Calculated properties

Formula & Symmetry & System & Functional & Remark & Result & lab value \\
\hline
ZrSnSe$_4$ & Imma, No. 74 & - & r²SCAN & - & energy of formation -0.94 eV/atom & - \\
S1 Se1 Te2 Zn4 & P3m1 & - & GGA-PBE & - & hole mass (harmonic mean over directions) 0.220 m_e; shear modulus (Hill average) 23.90 GPa; Young's modulus (Hill average) 61.91 GPa; elastic constant C11 82.66 GPa; elastic constant C12 35.89 GPa & - \\
Rb$_4$CuPBr$_3$ & P$\bar{6}$m2, No. 187 & at a pressure of 2 GPa & RPBE & - & density of states within about 0.2 eV of the Fermi level 0.242 states/eV per atom; largest spin moment on one atom 0.000 μB & - \\
Cd$_2$ZnS$_3$ & Imm2, No. 44 & at a pressure of 6 GPa & GGA-PBE & - & longest distance from Zn to its first shell of neighbours 2.322 Å; change in volume -8.145 % & - \\
Hf2TiWO8 & Pmmm & +1.6% uniaxial strain along [100] & GGA-PBEsol & - & lattice constant a 3.117 Å; lattice constant b 6.674 Å; lattice constant c 6.749 Å; density 8.475 g/cm³; mean distance to the nearest neighbour 2.019 Å; shortest distance from O to its first shell of neighbours 1.991 Å & - \\
ZnSnPAs & P3m1, No. 156 & - & GGA-PBEsol & - & energy of formation -0.13 eV/atom & - \\
CaAl$_2$TiO$_6$ & P4/mmm, No. 123 & - & MACE-MPA-0 (machine-learned potential) & - & elastic constant C44 104.5 GPa; Poisson's ratio (Hill average) 0.245; longitudinal speed of sound in a polycrystal 9.187 km/s; transverse speed of sound in a polycrystal 5.335 km/s; elastic Debye temperature 823.9 K & - \\
InS & C2/m, No. 12 & - & PBE+D3(BJ) & - & volume 23.0 Å³/atom & InS (Pnnm): volume = 23.29 Å³/atom (diffraction) \\
HAlO2 & - & sheet, -1.2% uniaxial strain in its plane, at right angles to a shortest lattice vector & revPBE & - & electron affinity 1.05 eV & - \\
NaCl-type RbBr & - & - & DFT-LDA & - & mean electron mass 0.37 m_e & - \\
ordered Sc$_{0.5}$Al$_{0.5}$N & Cm, No. 8 & (010)-plane biaxial strain: -1.5%, cell clamped out of plane & r²SCAN & doubtful & mean electron mass 1.27 m_e & - \\
W$_2$MoSi$_6$ & C222, No. 21 & (100) plane strained biaxially by +0.8% & PET-MAD-S 1.6 (machine-learned potential) & - & energy relative to the unstrained cell 2.146 meV/atom; mean in-plane stress, positive in tension 3.355 GPa & - \\